First-principles data

PBEsol gives the (100) surface plane of orthorhombic Al1 Ga1 N2 in Pmn2$_1$ (7.9 Å film) a calculated E$_{gap}$ of 2.22 eV.

PBEsol predicts that Cr substituting for V in WVC2 in Pmm2 (12.5% Cr) has a unit cell dimension a of 2.759 Å, a length of lattice vector b of 2.846 Å, a length of lattice vector c of 4.915 Å, a mean dopant-site bond length (CN = 6) of 2.102 Å and a relative change in volume per atom of -0.624 %.

PBE predicts that the (11$\bar{2}$0) surface plane of rhombohedral As3 In5 P2 in R3m (6.5 Å film) has a mean NN distance of 2.605 Å, a film thickness (nucleus to nucleus) of 4.907 Å and a shortest interatomic distance of 2.543 Å.

PBE predicts that NiAs-type CrSb has a volume of 20.6 Å^3/atom. Experimentally, it has a volume of 19.88 Å³/atom (diffraction).